DFT results

Within DFT (PBE), trigonal Li₂MnF₆ (lithium hexafluoromanganate(IV)) [P3̄1c] (uniaxial [0001] strain of +3%) is found to have a largest spin moment on one atom of 2.720 μB, an energy relative to the unstrained cell of 1.012 meV/atom and a uniaxial stress, positive in tension of 1.582 GPa.

Within PET-OMat-S (machine-learned potential), tetragonal CsZr₂P₂ [I4/mmm] is found to have a bulk modulus of 30 GPa.

gamma-TiAl [P4/mmm] (-2.4% biaxial strain in the (100) plane) was studied in MACE-MPA-0 (machine-learned potential), where its lowest optical phonon at the zone centre (negative if imaginary) equals 246.9 cm⁻¹.

Within DFT (PBEsol), rhombohedral SrCd₄S₅ [R3̄m] (at 1.5 GPa) is found to have a mean electron effective mass of 0.26 m_e.

PaN [P63/mmc] was studied in DFT (PBEsol) (remark: doubtful), where its mean Fermi velocity equals 2.749 10⁵ m/s.

Within r2SCAN meta-GGA, Li2GaAlO4 [C2/m] is found to have a hole mass (harmonic mean over directions) of 1.169 m_e.

Within PBE+D4, hexagonal MgAgB₂ [P6̄m2] (at 6 GPa) is found to have a density of states within about 0.2 eV of the Fermi level of 0.247 states/eV per atom and a mean Fermi velocity of 8.295 10⁵ m/s.

tetragonal Ba₂Zr₂Co₃O₈ [I4/mmm] was studied in DFT (PBEsol), where its net magnetic moment equals 0.20 μB/atom.

Within PBE+D3(BJ), orthorhombic ordered LaCl₁.₅I₁.₅ [Amm2] (uniaxial [100] strain of -0.75%) is found to have a calculated band gap of 1.86 eV.

tetragonal V₂N (divanadium nitride) [I4₁/amd] was studied in DFT-LDA (remark: without LO-TO splitting), where its highest zone-center phonon frequency equals 710 cm-1.

SnGeSb4Te8 [R-3m] (at 4.5 GPa) was studied in HSE06 hybrid DFT, where its calculated band gap equals 0.00 eV.

cubic NiSi (nickel monosilicide) [F4̄3m] was studied in PET-OMat-S (machine-learned potential), where its volume equals 17.0 Å³/atom. When NiSi (Pnma) is measured, the volume is 12.09 Å³/atom (diffraction).

Within PET-OMat-S (machine-learned potential), orthorhombic TiWO₅ [Pmn2₁] (-0.5% (010) biaxial strain) is found to have a volume of 13.5 Å³/atom.

tetragonal Mg₂HgZnO₄ [P4/mmm] (+1.5% (100) biaxial strain, out-of-plane dimension fixed) was studied in DFT (PBEsol), where its density of states within about 0.2 eV of the Fermi level equals 0.103 states/eV per atom, its energy relative to the unstrained cell equals 4.098 meV/atom and its mean in-plane stress, positive in tension equals 4.410 GPa.

Within r2SCAN meta-GGA, trigonal AlGa₂N₃ [P3̄m1] (constrained to the AlSc₂N₃ lattice) is found to have a bulk modulus of 129 GPa.

Within MACE-MPA-0 (machine-learned potential), hexagonal MoAg [P6̄m2] (remark: without LO-TO splitting) is found to have a highest zone-center phonon frequency of 155 cm-1.